Simulation summary

1. Pb2TiNbO6 in P4/mmm: GGA-PBE density of states within about 0.2 eV of the Fermi level 0.254 states/eV per atom, spin polarisation near the Fermi level 2.80 %, largest spin moment on one atom 0.076 μB
2. L12 ScAl3 in Pm-3m: GGA-PBEsol density of states within about 0.2 eV of the Fermi level 0.329 states/eV per atom, mean Fermi velocity 7.163 10⁵ m/s, shear modulus (Hill average) 73.28 GPa, Young's modulus (Hill average) 173.6 GPa, elastic constant C11 184.9 GPa, elastic constant C12 44.99 GPa [measured: shear modulus 68.4 GPa (polycrystal, ultrasonic pulse echo), Young's modulus 166 GPa (295 K)]
3. SnAsGe₂ in Pmm2, No. 25: LDA density of states within about 0.2 eV of the Fermi level 0.380 states/eV per atom, mean Fermi velocity 9.822 10⁵ m/s
4. Sr₂RhO₄ (distrontium rhodate) in I4/mmm, No. 139: GGA-PBE density of states within about 0.2 eV of the Fermi level 0.556 states/eV per atom, spin polarisation near the Fermi level -27.18 %, largest spin moment on one atom 0.466 μB
5. Ni₆Si₂Ge in P6̄, No. 174: vdW-DF-cx density of states within about 0.2 eV of the Fermi level 0.342 states/eV per atom
6. α-ThSi2-type strontium disilicide, +1.5% equibiaxial strain in (110): GGA-PBE density of states within about 0.2 eV of the Fermi level 0.320 states/eV per atom, energy relative to the unstrained cell 4.126 meV/atom, mean in-plane stress, positive in tension 1.914 GPa
7. In₂GaSbAs₂ in P3m1, No. 156, uniaxial strain ∥ [0001]: +1.6%, transverse dimensions constant: GGA-PBEsol density of states within about 0.2 eV of the Fermi level 0.090 states/eV per atom, energy relative to the unstrained cell 2.249 meV/atom, uniaxial stress, positive in tension 1.570 GPa
8. Hf₂Si₂PI in P4mm, No. 99: GGA-PBEsol (remark: doubtful) density of states within about 0.2 eV of the Fermi level 0.190 states/eV per atom
9. SrVO₃ in Pm3̄m, No. 221, at the lattice parameters of SrMoO₃: GGA-PBE density of states within about 0.2 eV of the Fermi level 0.409 states/eV per atom, spin polarisation near the Fermi level 33.12 %, largest spin moment on one atom 0.492 μB
10. epsilon-tantalum mononitride in P6̄2m, No. 189, +3% equibiaxial strain in (0001): LDA (remark: doubtful: the k-mesh, or the interpolation on it, may be too coarse) density of states within about 0.2 eV of the Fermi level 0.104 states/eV per atom
11. PdPtSn₈ in C222, No. 21, uniaxial strain ∥ [100]: +3%, transverse dimensions constant: LAK (remark: doubtful) density of states within about 0.2 eV of the Fermi level 0.325 states/eV per atom
12. CuPTe₂ in R3̄m, No. 166: WC density of states within about 0.2 eV of the Fermi level 0.351 states/eV per atom